We ran HSE03 on a 2D sheet of BiAsSeTe<sub>2</sub> (remark: doubtful) and found that its electron affinity is 4.48 eV.
We ran LDA on WMoSe<sub>2</sub>Te<sub>2</sub> (P-6m2) (+2.4% biaxial strain in the (0001) plane, other dimensions held) and found that its energy relative to the unstrained cell is 14.68 meV/atom and its mean in-plane stress, positive in tension is 4.581 GPa.
When the Ag-Ni compound Ag<sub>3</sub>Ni (Pm-3m) is calculated with EAM (force field), the volume is 15.9 Å³ per atom.
We ran PBEsol on Sc<sub>3</sub>SbSeTe<sub>5</sub> (Cm) and found that its energy of formation is -0.95 eV per atom.
We ran GFN1-xTB (tight binding) on SnGe<sub>6</sub>C (Pm) and found that its volume is 22.1 Å³ per atom.
When ordered Mg<sub>0.5</sub>Zn<sub>0.5</sub>O (P3m1) (+0.8% uniaxial strain along [0001]) is calculated with PBE, the mean electron mass is 0.26 electron masses.
When Cs<sub>3</sub>As<sub>5</sub>O<sub>9</sub> (P31m) is calculated with PBEsol, the volume is 22.2 Å³ per atom. Measurements on Cs3As5O9 (P31m) find a volume of 21.95 Å³/atom (diffraction).
We ran TPSS on Ga2AlNAs2 (P3m1) (-0.75% biaxial strain in the (0001) plane) and found that its density of states within about 0.2 eV of the Fermi level is 0.103 states/eV per atom.
When barium titanium oxide (BaTiO<sub>3</sub>) (Pm-3m) (on the lattice of SrTiO3) is calculated with PBEsol, the theoretical smallest direct gap is 1.958 eV. As measured, unstrained BaTiO3 (Pm-3m) has a band gap of 3.41 eV (thermal gap from high-temperature equilibrium conductivity (above 600 C), conductivity minimum vs PO2).
When Ti<sub>3</sub>CN<sub>2</sub> (Immm) is calculated with PET-OMat-S (machine-learned potential), the lowest optical phonon at the zone centre (negative if imaginary) is 236.2 cm⁻¹.
We ran PET-OMat-S (machine-learned potential) on the Th-Cu compound ThCu<sub>2</sub> (P6/mmm) and found that its elastic constant C44 is 21.93 GPa, its Poisson's ratio (Hill average) is 0.377, its longitudinal speed of sound in a polycrystal is 3.535 km/s, its transverse speed of sound in a polycrystal is 1.569 km/s and its elastic Debye temperature is 196.3 K.
We ran PET-OMAD-S (machine-learned potential) on wurtzite CdSe (P6<sub>3</sub>mc) (+1.2% biaxial strain in the (0001) plane) and found that its lowest optical phonon at the zone centre (negative if imaginary) is 32.96 cm⁻¹.
When strontium titanium ruthenium oxide (Sr<sub>2</sub>TiRuO<sub>6</sub>) (I4/m) is calculated with PBEsol (remark: doubtful: the run may have ended in a false, metastable or unconverged electronic or spin state), the net moment is 0.00 μB per atom.
We ran optB88-vdW on zirconium telluride (ZrTe<sub>2</sub>) (P-3m1) and found that its volume is 30.8 Å³ per atom.
When InGa<sub>2</sub>N<sub>2</sub>As (P3m1) (-2% biaxial strain in the (11-20) plane) is calculated with PBEsol, the density of states within about 0.2 eV of the Fermi level is 0.112 states/eV per atom, the energy relative to the unstrained cell is 8.671 meV/atom and the mean in-plane stress, positive in tension is -4.397 GPa.
When LaAs<sub>3</sub>O<sub>8</sub> (Cm) (at 3 GPa) is calculated with LDA, the mean electron mass is 1.30 electron masses.